With r2SCAN+D3(BJ), we obtain for LiOH in P4/nmm an average volume per atom of 8.3 Å³/atom. In the lab, it shows a volume of 9.08 Å³/atom (diffraction).